## AgAlCuPt (Pmmm, no. 47), +2.4% uniaxial strain along [001]
GGA-PBE results
volume: 14.9 Å³/atom

## Cu2O (Pn-3m)
SevenNet-l3i5 (machine-learned potential) results
volume: 13.1 Å³/atom
experiment: volume 12.96 Å³/atom (diffraction)